DFT results

Task: estimate the r2SCAN result for ordered IrCoSi₀.₇₅Ge₀.₂₅ (Pm, #6).
Answer: density of states within about 0.4 eV of the Fermi level 0.525 states/eV per atom, spin polarisation near the Fermi level -25.19 % and largest spin moment on one atom 1.509 μB

Q: What does LDA give for ordered NiGe₁.₅Si₀.₅ (Aem2, #39)?
A: The density of states within about 0.4 eV of the Fermi level is 0.355 states/eV per atom.

Task: estimate the PBEsol result for BaHg₂ (Imma, #74).
Answer: density of states within about 0.4 eV of the Fermi level 0.691 states/eV per atom, shear modulus (Hill average) 10.87 GPa, Young's modulus (Hill average) 29.59 GPa, Poisson's ratio (Hill average) 0.361, longitudinal speed of sound in a polycrystal 2.231 km/s and transverse speed of sound in a polycrystal 1.040 km/s

Task: estimate the r2SCAN result for MnAl₁₂ (Im3̄, #204) (-0.75% biaxial strain in the (001) plane).
Answer: density of states within about 0.4 eV of the Fermi level 0.263 states/eV per atom, energy relative to the unstrained cell 1.240 meV/atom and mean in-plane stress, positive in tension -1.750 GPa

Task: estimate the vdW-DF-C09 result for Nb₂MoAl₇Co (Cm, #8).
Answer: density of states within about 0.4 eV of the Fermi level 0.461 states/eV per atom

Q: What does r2SCAN give for Ru₅NiSi₆ (C2/m, #12) (+2% uniaxial strain along [010])?
A: The density of states within about 0.4 eV of the Fermi level is 0.410 states/eV per atom, the energy relative to the unstrained cell is 2.992 meV/atom and the uniaxial stress, positive in tension is 4.088 GPa.

Q: What does rVV10 give for Fe₂Ni₉Sn (P4/mmm, #123)?
A: The density of states within about 0.4 eV of the Fermi level is 0.860 states/eV per atom, the spin polarisation near the Fermi level is -44.86 %, the shear modulus (Hill average) is 79.46 GPa, the Young's modulus (Hill average) is 207.3 GPa, the elastic constant C11 is 252.4 GPa and the elastic constant C12 is 140.6 GPa.

Task: estimate the SOGGA result for Mn₄CoPd₁₅ (P4/mmm, #123) (on the lattice of Mn4CoNi15).
Answer: density of states within about 0.4 eV of the Fermi level 0.967 states/eV per atom, spin polarisation near the Fermi level 18.65 % and largest spin moment on one atom 3.104 μB

Task: estimate the MS1 result for Cu₂GeTe₃ (Cm, #8) (Cm order).
Answer: density of states within about 0.4 eV of the Fermi level 0.397 states/eV per atom

Task: estimate the PBEsol result for Zr₆GeBi₂ (P6̄2m, #189) (P-62m order with 42% unlike pairs).
Answer: density of states within about 0.4 eV of the Fermi level 0.630 states/eV per atom and energy relative to the P-62m order with 50% unlike pairs 107.1 meV/atom

Task: estimate the TASK result for TiMo₃Se₆Te₂ (Imm2, #44) (at 8 GPa).
Answer: density of states within about 0.4 eV of the Fermi level 0.343 states/eV per atom

Task: estimate the PBEsol result for Mn₂AlB₂ MAB phase (Cmmm, #65) (spins parallel).
Answer: density of states within about 0.4 eV of the Fermi level 0.596 states/eV per atom, spin polarisation near the Fermi level 13.03 % and largest spin moment on one atom 0.308 μB
Experiment gives Mn2AlB2 (Cmmm) an ordered moment of 0.71 μB (for Mn, at 1.6 K, by neutron diffraction).

Task: estimate the r2SCAN result for AuAg₂Sn₃ (P6₃/mmc, #194).
Answer: density of states within about 0.4 eV of the Fermi level 0.341 states/eV per atom

Task: estimate the vdW-DF result for MgNi₂O₅ (Cmcm, #63) (spins ferromagnetic).
Answer: density of states within about 0.4 eV of the Fermi level 0.480 states/eV per atom, spin polarisation near the Fermi level -24.71 % and largest spin moment on one atom 0.971 μB

Q: What does HSE12 give for MnCu₅Al (P4/mmm, #123) (remark: not the ground state)?
A: The density of states within about 0.4 eV of the Fermi level is 0.259 states/eV per atom and the largest spin moment on one atom is 4.482 μB.

Task: estimate the PBEsol result for Ti₄CoCu₈Al₃ (P4/mmm, #123) (at 8 GPa).
Answer: density of states within about 0.4 eV of the Fermi level 0.772 states/eV per atom, spin polarisation near the Fermi level -10.87 % and largest spin moment on one atom 1.203 μB